DFT results

Mg5S3SeTe (space group R3m) was studied in MACE-MPA-0 (machine-learned potential) (remark: without LO-TO splitting), where its highest-frequency Γ mode without LO–TO splitting equals 372 1/cm.

Within AM05, half-Heusler LiZnN is found to have a lowest zone-center optical phonon frequency (negative if imaginary) of 389.3 1/cm.

gamma-GaSe (space group R3m) (+1.6% uniaxial strain along [1-100]) was studied in r2SCAN+D3(BJ), where its volume per atom equals 25 A^3/atom. As measured, unstrained GaSe (P63/mmc) has a volume of 24.13 Å³/atom (diffraction).

Within PET-OMat-S (machine-learned potential), cubic V6ZnSb (space group #200) is found to have a volume per atom of 14 A^3/atom.

Mg2ZrAu4Ge (space group P4/mmm) was studied in LDA, where its volume per atom equals 17 A^3/atom.

orthorhombic Ti3Te (space group #63) was studied in HSE06, where its calculated E_gap equals 0.0 eV.

BaCaLa2Au (space group P4/mmm) was studied in HSE06, where its average DOS within approximately ±0.2 eV of the Fermi level equals 1.026 states/eV per atom.

Within HSE06, monoclinic MgCd2Zn4O7 (space group #8) (-0.5% biaxial strain in the (001) plane) is found to have a largest O–ligand distance in the first coordination shell of 2.348 Å and a strain perpendicular to the (001) plane of 0.542 %.